Computed values

crystal, symmetry, case, method, calculated band gap Eg [eV], experiment
chalcopyrite AgGaSe2, I-42d, -, LAK, 1.09, band gap = 1.7 eV (optical absorption edge)
InAl3Sb2P2, "P3m1, trigonal", "+1.5% [1-100] uniaxial strain, lateral dimensions fixed", DD-RSH-CAM, 0.68, -
MgPtTe, "F-43m, cubic", -, HSE06, 0.00, -
Li3Te2, P-3m1, -, r2SCAN, 0.00, -